First-principles data

Al$_2$N$_5$Sc$_3$ (space group #71) by GGA-PBE → hole effective mass (harmonic mean over directions) 0.417 m0, G$_{VRH}$ 148.8 GPa, Young's modulus (Voigt–Reuss–Hill average) 362.0 GPa, Poisson's ratio from the Hill-averaged bulk and shear moduli 0.217, polycrystalline longitudinal elastic wave velocity v$_l$ 9.942 km s⁻¹
SSeSn (space group #12) by PBE+D3(BJ) → theoretical bandgap energy 0.72 eV; vs measured: SSeSn (alloy, P-3m1): band gap 1.59 eV (nanostructure, diffuse reflectance)
SSe$_3$W$_2$ (space group #156), Fe$_{W}$ (next to 6 Se), x_Fe = 12.5% by rev-vdW-DF2 → M$_{tot}$ per cell 2.003 Bohr magnetons, highest spin moment of any atom 1.827 Bohr magnetons
2H-S$_2$W, 2D sheet, N = 3 layers by DFT-LDA → cleaving energy 0.20 J/m2
LiSb (space group #123), H$_{i}^{0}$, 32-atom supercell, Li-rich conditions by DFT-LDA (remark: doubtful) → E$_f$ 0.42 eV
AuBr, Te substituting for Br in a sheet, 5.56% Te by AM05 (remark: doubtful: the cells may differ in a second way, such as a distortion that only some of them made, so their differences needn't come from the stated change) → IP 5.25 eV
Ge5Si (space group P3m1), (11-20) surface, 6.0 Å film, hydrogen-capped by GGA-PBEsol → IP 4.64 eV
S$_7$TeW$_4$ (space group #156), Cl$_{S}$ (site 2 of 7), 1/21 substitution by SevenNet-l3i5 (machine-learned potential) (remark: doubtful: it includes the strain energy of another functional's geometry) → substitutional energy 0.41 eV
Al$_2$CoNi (space group #123), (110) surface plane, thickness t = 11.9 Å by r²SCAN → work function φ 4.86 eV
Au$_3$La$_2$Sb (space group #25), V$_{Sb}^{0}$, biaxial ε$_∥$ = +1%, (001) plane in the ordered lattice's basis, cell size 24 atoms by GGA-PBE → DOS within ~0.4 eV of E$_F$ 0.614 states/eV per atom
GePbSn$_4$Te$_6$ (space group #12) by r²SCAN (remark: doubtful) → m$_e$* 0.12 m0
In3Al2P3As2 (space group Cm) by PET-OMAD-S (machine-learned potential) → E$_f$ -0.31 eV per atom
Na$_2$NbO$_6$Ta (space group #5) by B3LYP → theoretical bandgap energy 5.69 eV
Al$_4$Li$_9$ (space group #2), (110) surface plane, thickness t = 8.7 Å by PET-OMAD-S (machine-learned potential) → surface energy 0.94 J/m2
delafossite AgAlO$_2$ (space group #166), (11$\bar{2}$0) surface plane, thickness t = 4.4 Å by GGA-PBEsol → IP 5.47 eV
FePtSi2 (space group P21) by PET-OMat-S (machine-learned potential) → mean atomic volume 12.7 Å3/atom